DFT results

HfSnS₂Se₂ in Cm, #8 / rVV10 / average volume per atom 25.3 Å^3/atom
scandium nickel boride (Sc₂Ni₆B) in Fm3̄m, #225, +2.4% axial strain in the [110] direction / DFT (PBEsol) / average volume per atom 11.6 Å^3/atom
cesium neptunium bromide (Cs₂NpBr₆) in Fm3̄m, #225 / r2SCAN meta-GGA (remark: not the ground state) / average volume per atom 38.8 Å^3/atom
Sr₂IrPtGa₄ intermetallic in Amm2, #38, (001) biaxial strain, ε = -1.5% / r2SCAN meta-GGA / average volume per atom 21.2 Å^3/atom
K₃TaSeTe₃ in R3m, #160, -0.5% axial strain in the [0001] direction / MACE-MPA-0 (machine-learned potential) / average volume per atom 39.6 Å^3/atom
Nb₃Cr₈Zn intermetallic in P3m1, #156 / PET-OMat-S (machine-learned potential) / average volume per atom 13.7 Å^3/atom
chromium indium telluride (CrInTe₄) in P2/m, #10, -1.5% axial strain in the [010] direction / DFT (PBEsol) / average volume per atom 27.1 Å^3/atom
Ag₆Ge₂O₇ in P2₁, #4, -2% axial strain in the [001] direction / DFT (PBEsol) / average volume per atom 14.2 Å^3/atom [experiment: unstrained Ag6Ge2O7 (P21): volume 14.50 Å³/atom (diffraction)]
MoPt2 in Immm / r2SCAN meta-GGA / average volume per atom 15.1 Å^3/atom [experiment: volume 15.06 Å³/atom (diffraction)]
LiLuNiPb intermetallic in F4̄3m, #216 / DFT-LDA / average volume per atom 16.2 Å^3/atom
SrAuNiBiSb in P4/nmm, #129 / DFT (PBEsol) / average volume per atom 23.2 Å^3/atom
InBi (indium bismuthide) in P4/mmm, #123, external pressure of 2 GPa / r2SCAN meta-GGA / average volume per atom 28.6 Å^3/atom [experiment: InBi (P4/nmm) at ambient pressure: volume 29.88 Å³/atom (diffraction)]
GaB4NP4 in R3m / MACE-MPA-0 (machine-learned potential) / average volume per atom 11.6 Å^3/atom
FeCoSn intermetallic in P3m1, #156 / PET-OMat-S (machine-learned potential) / average volume per atom 14.1 Å^3/atom
Ba2Zr2S5 in P4/mmm / DFT-LDA / average volume per atom 24.4 Å^3/atom
Ge₆S₂SeTe₃ in C2/m, #12 / DFT (PBEsol) / average volume per atom 22.6 Å^3/atom
Ti₂Sn₃S₅Se₅ in Cm, #8, (001) biaxial strain, ε = +3% / r2SCAN+D3(BJ) / average volume per atom 24.1 Å^3/atom
C14H24N2NiO15P4 in C2/c, at 0.5 GPa / rVV10 / average volume per atom 9.2 Å^3/atom [experiment: C14H24N2NiO15P4 (C2/c) at ambient pressure: volume 9.56 Å³/atom (293 K, diffraction)]
36H-silicon carbide, (0001) biaxial strain, ε = -1.5% / r2SCAN meta-GGA / average volume per atom 10.1 Å^3/atom [experiment: unstrained SiC (P3m1): volume 10.33 Å³/atom (diffraction)]
MgCd2Sc6Ga3 in C2/m / DFT (PBEsol) / average volume per atom 19.7 Å^3/atom
scandium aluminum antimonide (Sc₂AlSb) in Cmcm, #63 / r2SCAN meta-GGA / average volume per atom 23.6 Å^3/atom
NaBaAgHfS₄ in P4̄2c, #112 / MACE-MPA-0 (machine-learned potential) / average volume per atom 26.6 Å^3/atom
Co₃Cu₅ intermetallic in P4/mmm, #123 / DFT (PBEsol) / average volume per atom 11.0 Å^3/atom
CaMgGe₂P₄ in I4̄, #82 / r2SCAN meta-GGA / average volume per atom 22.8 Å^3/atom
K₃ClBr₂ in P3̄m1, #164 / DFT (PBEsol) / average volume per atom 33.5 Å^3/atom
yttrium molybdenum oxide (Y₂Mo₂O₇) in Fd3̄m, #227, external pressure of 10 GPa / PET-OMat-S (machine-learned potential) / average volume per atom 12.1 Å^3/atom [experiment: Y2Mo2O7 (Fd-3m) at ambient pressure: volume 12.17 Å³/atom (diffraction)]
MgSnPSb in I2₁2₁2₁, #24 / HSE06 hybrid DFT / average volume per atom 29.3 Å^3/atom
Sb₂Se₂Te in R3̄m, #166 / rVV10 / average volume per atom 30.0 Å^3/atom [experiment: Sb2Se2Te (R3m): volume 28.79 Å³/atom (diffraction)]
Fe₅RhNi₂ intermetallic in I4/mmm, #139 / MACE-MPA-0 (machine-learned potential) / average volume per atom 12.1 Å^3/atom
C₆F₁₅P in R3̄, #148, external pressure of 6 GPa / r2SCAN+D3(BJ) / average volume per atom 10.1 Å^3/atom [experiment: C6F15P (R-3) at ambient pressure: volume 12.85 Å³/atom (100 K, diffraction)]
CaSiF₆ (calcium hexafluorosilicate) in R3̄, #148 / HSE06 hybrid DFT (remark: doubtful: the pseudopotential, basis or grid may have caused an error) / average volume per atom 14.9 Å^3/atom
hafnium tantalum fluoride (HfTaF₆) in Fm3̄m, #225 / DFT (PBEsol) (remark: doubtful: a missing or small moment may come from starting with too little spin, or none) / average volume per atom 17.3 Å^3/atom